Simulation summary

[HSE06@PBE] ordered Si1.5Ge0.5N2O (P1): theoretical E_gap = 5.6 eV
[GGA-PBEsol] ordered In0.75Ga0.25P0.25Sb0.75 (Pmm2), neutral missing Ga atom, cell size N_atoms = 32: average outward displacement of the defect's nearest neighbors = -0.396 Å, largest host-atom relaxation distance = 0.415 Å
[PET-OMAD-S (machine-learned potential)] nickeline (NiAs) (P6_3/mmc), (10-10) facet, 9.5 Å thick film: surface energy per unit area = 0.9 J/m²
[GGA-PBE] FeB (Cmcm), (001) surface, 5.9 Å film: work function = 5.0 eV; vs expt.: FeB (Pnma): work function = 3.6 eV
[revPBE] trigonal YOF, (0001) facet, 12.5 Å thick film: theoretical direct gap Eg,dir = 4.865 eV; vs expt.: bulk YOF (R-3m): band gap = 7.2 eV (powder)
[r²SCAN] AuTeI (P2_1/c), (001) facet, 7.1 Å thick film: surface energy per unit area = 0.1 J/m²
[GGA-PBEsol] vanadium tungsten silicide (VW2Si6) (Immm), (001) facet, 4.8 Å thick film: D(E) averaged from about 0.2 eV below to about 0.2 eV above EF = 0.933 states/eV per atom
[r²SCAN] RuSeTe (Pmn2_1), (100) facet, 7.9 Å thick film (remark: doubtful: the gap is so narrow that the bands may be crossed or inverted): theoretical E_gap = 0.1 eV
[MACE-MPA-0 (machine-learned potential)] ordered CsYHgSe2.5S0.5 (Amm2): enthalpy of formation = -1.3 eV per atom
[GGA-PBE] scandium aluminum oxide (ScAlO3) (R3c), (11-20) facet, 10.2 Å thick film: electron affinity = 2.8 eV
[TPSS] cobalt chloride (CoCl2) (P-3m1), 2D slab, number of layers: 1: electron affinity = 5.6 eV
[GGA-PBEsol] lanthanum scandium oxide (LaScO3) (P2_1/m) (remark: doubtful: it includes the strain energy of another functional's geometry): enthalpy of formation = -3.5 eV per atom